Computed values

orthorhombic CsPbBr3 in Pnma / r²SCAN0 / lattice constant a: 8.439 Å / b-axis lattice constant: 11.780 Å / lattice parameter c: 8.113 Å; vs measured: a = 5.874 Å (perovskite, on the paper's own axes)
L10 FePt in P4/mmm / revPBE+D3 (remark: in its own antiferromagnetic order) / net magnetization: 0.00 μ_B/atom; vs measured: net moment = 1.7 μB/atom